Simulation summary

Crystal  Space group  System  Method  Remark  Result  lab value
hexagonal Ir6NbTa  P-6m2  biaxially strained by +4.5% in the (0001) plane, cell otherwise fixed  DFT (LDA)  -  N(E) within ~0.2 eV of E_F 0.459 states/eV per atom  -
trigonal Y3P2Bi  P-3m1  -  DFT-HSE06  -  N(E) within ~0.4 eV of E_F 0.161 states/eV per atom  -
NaYbF3  Pm-3m  -  SevenNet-l3i5 (machine-learned potential)  -  heat of formation -3.5 eV per atom  -
orthorhombic C3H7NO2Se  P212121  -  r2SCAN+D3(BJ)-ATM  doubtful  harmonic average of the effective mass of holes over crystal directions 7.688 m0  -
monoclinic Sn2Ge4SeTe5  C2/m  -  SevenNet-0 (machine-learned potential)  -  softest optical mode frequency at q = 0 (negative if unstable) -58.16 1/cm  -
monoclinic CdSr2BaTe4  P2/m  -  DFT-r2SCAN  doubtful  electron band mass 0.16 m0  -
tetradymite-type Sb2SeTe2  -  +5.4% shear, axes [1-100] and [0001]  M05  -  calculated lowest direct band-gap energy E_dir 1.084 eV  unstrained Sb2SeTe2 (R-3m): band gap 0.34 eV (296 K, optical transmission)
MgAgP  P4/nmm  -  BEEF-vdW  -  C44 34.18 GPa; VRH Poisson's ratio 0.309; polycrystalline longitudinal elastic wave velocity v_l 4.897 km s⁻¹; polycrystalline transverse sound velocity 2.576 km s⁻¹; elastic Debye temperature θ_D 326.2 K  -
triclinic BaCaP2Te3Se3  P1  -  rev-vdW-DF2  -  electron band mass 0.51 m0  -
triclinic GaAl2Zn3Au3Ta3  P-1  -  DFT-HSE06  -  heat of formation -0.2 eV per atom  -
monoclinic Al5P3As2  C2  -  MACE-MPA-0+D3(BJ) (machine-learned potential)  -  heat of formation -0.5 eV per atom  -
monoclinic Sb3Al2N3P2  Cm  -  PET-OMat-S (machine-learned potential)  -  modulus of rigidity (Hill average) 15.66 GPa; VRH Young's modulus 41.96 GPa; VRH Poisson's ratio 0.340; polycrystalline longitudinal elastic wave velocity v_l 3.899 km s⁻¹; polycrystalline transverse sound velocity 1.922 km s⁻¹; elastic Debye temperature θ_D 234.8 K  -
cubic GaRhLi2  F-43m  (001) plane strained biaxially by -1.2%  GW (G0W0 from PBEsol)  -  N(E) within ~0.2 eV of E_F 0.336 states/eV per atom; mean Fermi speed 7.584 10⁵ m/s  -
Ni2ZrTi  C2/m  -  DFT (LDA)  -  calculated bandgap energy 0.0 eV  -
ZrTa2Se4Te2  P3m1  -  r2SCAN+rVV10  -  crystal density 7.589 g/cm³; mean nearest-neighbour distance 2.674 Å; unit cell dimension a 3.641 Å; unit cell dimension c 19.52 Å; average Ta-site bond length (6 nearest neighbors) 2.665 Å  -
rhombohedral TiCaH4  R-3m  -  HISS  -  bulk modulus 88 GPa  -
CaMgW4O10  Amm2  -  vdW-DF-cx  doubtful: it includes the strain energy of another functional's geometry  heat of formation -2.1 eV per atom  -
trigonal Al2Fe3Si  P-3m1  (0001) plane strained biaxially by +1%  SevenNet-l3i5 (machine-learned potential)  -  volume per atom 11 Å³/atom  -
α-WC  -  uniaxial strain ∥ [11-20]: -1.5%  DFT-r2SCAN  -  unit cell dimension a 2.911 Å; unit cell dimension c 2.842 Å; crystal density 15.75 g/cm³; mean nearest-neighbour distance 2.191 Å; shortest bond length from C to its first coordination sphere 2.191 Å; largest C–ligand distance in the first coordination shell 2.203 Å  unstrained WC (P-6m2): density 15.7 g/cm³ (pore-free); unstrained WC (α, hexagonal, P-6m2): a = 2.906, c = 2.839 Å
trigonal Co3MoSi5  P3m1  -  PET-OMat-S (machine-learned potential)  -  C44 80.70 GPa; VRH Poisson's ratio 0.290; polycrystalline longitudinal elastic wave velocity v_l 6.787 km s⁻¹; polycrystalline transverse sound velocity 3.694 km s⁻¹; elastic Debye temperature θ_D 517.2 K  -
LiCuN  Pmn21  -  SevenNet-0 (machine-learned potential)  doubtful: it relaxed to a cell whose proportions differ from the given one's by over 8%  heat of formation 0.0 eV per atom  -
orthorhombic CTe2  Pbcn  -  MGGAC  doubtful  electron band mass 0.79 m0  -
monoclinic Ga10Cu3FeBa2  Cm  pressure: 10 GPa  GAM  -  N(E) within ~0.4 eV of E_F 0.380 states/eV per atom  -
orthorhombic Sn2GaAu2  Cmc21  -  optB88-vdW  -  N(E) within ~0.2 eV of E_F 0.264 states/eV per atom  -